Q: What does DFT (r2SCAN) give for a neutral Ga-on-Cu antisite (next to 3 Ca, 3 Cu and 4 Ga) in Ca3Cu8Ga3 in P-1 (28-atom supercell)?
A: The mean outward shift of the defect site's first shell of neighbours is 0.047 Å and the largest shift of a host atom is 0.144 Å.

Q: What does DFT-PBEsol give for Al incorporated on the Zn sublattice in Cu3RuZn4 in P4/mmm (1 of 16 replaced)?
A: The substitution energy is -0.48 eV.

Q: What does TM give for HfRuNiSi2 in I-4m2 (remark: doubtful: it includes the strain energy of another functional's geometry)?
A: The energy of formation is -0.81 eV per atom.

Q: What does DFT (r2SCAN) give for the (11-20) surface of Pb4SnSeTe4 in R-3m (6.7 Å film)?
A: The work function is 4.20 eV.

Task: estimate the DFT (LDA) result for Cu incorporated on the Ge sublattice (site 2 of 3) in wollastonite-type CaGeO3 (1 of 6 replaced) (remark: doubtful: it includes the strain energy of another functional's geometry).
Answer: substitution energy 6.37 eV

Q: What does HSE06+D3(BJ) give for a sheet of Lu2SnCl2 in P-3m1 (2 layers)?
A: The density of states within about 0.2 eV of the Fermi level is 0.114 states/eV per atom.

Q: What does DFT (r2SCAN) give for the (1 1 0) face of Ni3Pd in P4/mmm (5.5 Å thick film)?
A: The net moment is 0.68 μB per atom.

Task: estimate the DFT (r2SCAN) result for NbTaW7 in Fmm2.
Answer: density of states within about 0.4 eV of the Fermi level 0.379 states/eV per atom and energy of mixing from NbW8 and NbTa8 in the I4/mmm structure -34.69 meV/atom

Q: What does HSE06+D3 give for an isolated sheet of CI2Y2 in P-3m1 (3-layer)?
A: The electron affinity is 4.44 eV.

Q: What does DFT (r2SCAN) give for AlInPSb in Cc?
A: The energy of formation is -0.38 eV per atom.

Q: What does PET-OMAD-S (machine-learned potential) give for Mg6S5Se in C222?
A: The volume is 23.1 Å³ per atom.

Task: estimate the DFT-PBEsol result for Sb incorporated on the Si sublattice in Al3Hf3IrSi2 in P31m (1 of 6 replaced).
Answer: density of states within about 0.4 eV of the Fermi level 0.611 states/eV per atom

Q: What does r²SCAN+D3(BJ)-ATM+SOC give for the (110) surface of CaCuAs in I41md (7.2 Å film) (remark: doubtful: it includes the strain energy of another functional's geometry)?
A: The surface energy is 1.01 J/m².

Q: What does BEEF-vdW give for Sn substituting for Bi (4-fold site) in LaPdBi2 in C2/m (1 in 16) (remark: doubtful: it includes the strain energy of another functional's geometry)?
A: The substitution energy is -0.18 eV.

Task: estimate the OFR2 result for In incorporated on the Mn sublattice in Cl6MnSnTl2 in R-3 (1 of 4 replaced) (remark: not the ground state; doubtful: the moment doesn't fit the electron count, so bands are partly filled on this k-mesh).
Answer: calculated widest gap near the Fermi level 0.566 eV and calculated gap between filled and empty levels 0.000 eV

Q: What does DFT-PBEsol give for Pb substituting for Bi in AgBiF4 in I41md (1 in 4)?
A: The net spin moment of the cell is 1 μB and the largest spin moment on one atom is 0.294 μB.

Q: What does DFT (r2SCAN) give for a neutral Mg-on-Pt antisite (next to 8 Mg and 6 Pt) in IrMg5Pt4 in P4/mmm (40-atom supercell) (remark: doubtful: the result may have an error that comes from the set-up or the analysis)?
A: The mean outward shift of the defect site's first shell of neighbours is 0.055 Å.

Q: What does hybrid DFT (HSE06) give for the neutral Cd vacancy in cubic CdCl3Cs in Pm-3m (40-atom cell, chemical potentials of the pure elements) (remark: doubtful: it includes the strain energy of another functional's geometry)?
A: The defect formation energy is 6.33 eV.

Q: What does DFT (r2SCAN) give for the (001) surface of Mg4YPt2 in P42/mnm (11.1 Å film)?
A: The surface energy is 1.15 J/m².

Task: estimate the DFT (r2SCAN) result for the neutral N vacancy in BiN2SbSr6 in Fm-3m (30-atom supercell).
Answer: mean outward shift of the defect site's first shell of neighbours 0.117 Å and largest shift of a host atom 0.154 Å

Q: What does DFT (r2SCAN) give for Sc4Pt2CuZn in C2/m?
A: The lattice constant a is 8.024 Å, the lattice constant b is 4.641 Å, the lattice constant c is 8.019 Å, the density is 8.233 g/cm³, the mean distance to the nearest neighbour is 2.814 Å and the mean distance from Zn to its 8 nearest neighbours is 2.861 Å.

Task: estimate the hybrid DFT (HSE06) result for Ba2WO5 in Pnma.
Answer: calculated widest gap near the Fermi level 4.269 eV and calculated gap between filled and empty levels 4.269 eV
As measured, it has a band gap of 3.9 eV (powder, UV-vis diffuse reflectance).

Task: estimate the HSE06+D3 result for SbAsTe3 in C2/m.
Answer: mean spacing of the layers 7.261 Å

Task: estimate the r²SCAN+rVV10 result for the (0 1 0) face of GePtTe in Pca2_1 (18.9 Å thick film).
Answer: electron affinity 5.04 eV

Task: estimate the DFT (r2SCAN) result for the (0 1 0) face of AsCoMg in Pnma (9.8 Å thick film).
Answer: mean distance to the nearest neighbour 2.427 Å, distance between the film's outermost nuclei 8.207 Å and shortest distance between two atoms 2.213 Å

Task: estimate the DFT-PBEsol result for the neutral C vacancy (site 1 of 3) in C5Hf4V in R-3m (30-atom supercell).
Answer: density of states within about 0.4 eV of the Fermi level 0.238 states/eV per atom

Task: estimate the SevenNet-l3i5 (machine-learned potential) result for NbPd4 in I4/m.
Answer: bulk modulus 200 GPa

Q: What does r²SCAN+rVV10 give for the (110) surface of CaY2Se4 in Imma (5.8 Å film)?
A: The calculated smallest direct gap is 2.501 eV.

Q: What does hybrid DFT (HSE06) give for the (1 1 0) face of FeRuScZr in F-43m (4.5 Å thick film) (remark: doubtful: it includes the strain energy of another functional's geometry)?
A: The surface energy is 1.60 J/m².

Task: estimate the DFT-PBEsol result for the (0 0 1) face of rock-salt CrN in Fm-3m (4.1 Å thick film) (remark: not the ground state; doubtful).
Answer: mean distance to the nearest neighbour 1.903 Å and shortest distance between two atoms 1.903 Å

Task: estimate the optPBE-vdW result for Si incorporated on the As sublattice (next to 3 Hf and 3 Mn) in As2HfMn in P-3m1 (1 of 16 replaced) (remark: doubtful).
Answer: net spin moment of the cell 29.35 μB

Task: estimate the DFT (r2SCAN) result for a neutral As vacancy in Al2PAs in R-3m (32-atom cell).
Answer: density of states within about 0.4 eV of the Fermi level 0.196 states/eV per atom